Computed values

* CaThAl4C4 [P-3m1]: r2SCAN electrical resistivity at 300 K 63 μΩ cm
* Sn4Sb3 [C2/m]: r2SCAN electrical resistivity at 300 K 22 μΩ cm
* LiScSn2 [P4/mmm]: r2SCAN electrical resistivity at 300 K 23 μΩ cm
* KCo2As2 [I4/mmm]: r2SCAN electrical resistivity at 300 K 23 μΩ cm
* Ti4InC2S [P-6m2]: r2SCAN electrical resistivity at 300 K 18 μΩ cm
* KCu2Si [R-3m]: PBEsol electrical resistivity at 300 K 16 μΩ cm
* Ti2Ge2SbTe [P4mm]: r2SCAN electrical resistivity at 300 K 35 μΩ cm
* SrMg4Sb [Cmcm]: r2SCAN electrical resistivity at 300 K 18 μΩ cm
* La2PI2 [P-3m1]: PBEsol electrical resistivity at 300 K 42 μΩ cm
* La2Ni2I [Ama2]: PBEsol electrical resistivity at 300 K 110 μΩ cm
* ThSbAs [P4/nmm]: PBEsol electrical resistivity at 300 K 15 μΩ cm
* Mg6HgCd2 [P-62m]: PBEsol electrical resistivity at 300 K 10 μΩ cm
* Ti2ZnB2 [Cmmm]: PBEsol electrical resistivity at 300 K 14 μΩ cm
* LuPd2Pt [P4/mmm]: r2SCAN electrical resistivity at 300 K 9 μΩ cm
* zirconium carbosulfide MAX phase: r2SCAN electrical resistivity at 300 K 16 μΩ cm [observed: resistivity = 176 μΩ cm (211 MAX phase, hexagonal, ceramic, 99.2% dense, 293.15 K, four-probe)]
* Li2ZnGa [F-43m]: PBEsol electrical resistivity at 300 K 7 μΩ cm